crystal  symmetry  experimental value  method  result
Cu3V2O8  R-3m  Cu3V2O8 (mcbirneyite, P-1): density 4.5 g/cm³ (calculated from X-ray cell)  r2SCAN+U  density 4.93 g cm⁻³; energy relative to competing phases 75 meV atom⁻¹
Ba1 Be5 P4  I-4, no. 82  -  r2SCAN meta-GGA  net magnetization 0.0 Bohr magnetons per atom
Mn3WO6  Ia-3  Mn3WO6 (R-3): volume 11.96 Å³/atom (diffraction)  a learned potential, on a structure that the potential relaxed and DFT didn't  mean atomic volume of the structure optimised with a machine-learned potential and not with DFT 11.72 Å³ per atom; MLIP formation energy (MLIP-relaxed structure, no DFT relaxation) -2.152 eV atom⁻¹; ML-potential decomposition energy (negative if stable, structure relaxed by the potential and not by DFT) 43 meV atom⁻¹
Ba2 P4 Si1 Ti1  Fddd, no. 70  -  r2SCAN meta-GGA  formation energy -1.0 eV atom⁻¹
Ga2SiS5  Pc  -  r2SCAN+rVV10  atomic volume 22 Å³ per atom
Cu2Cr3TeS4  P6/mmm  -  r2SCAN meta-GGA  formation energy -0.5 eV atom⁻¹
FeOF  P63/mmc  -  r2SCAN+U  net magnetization 0.0 Bohr magnetons per atom
Co3 O8 Pd5  R-3m, no. 166  -  r2SCAN meta-GGA  atomic volume 11 Å³ per atom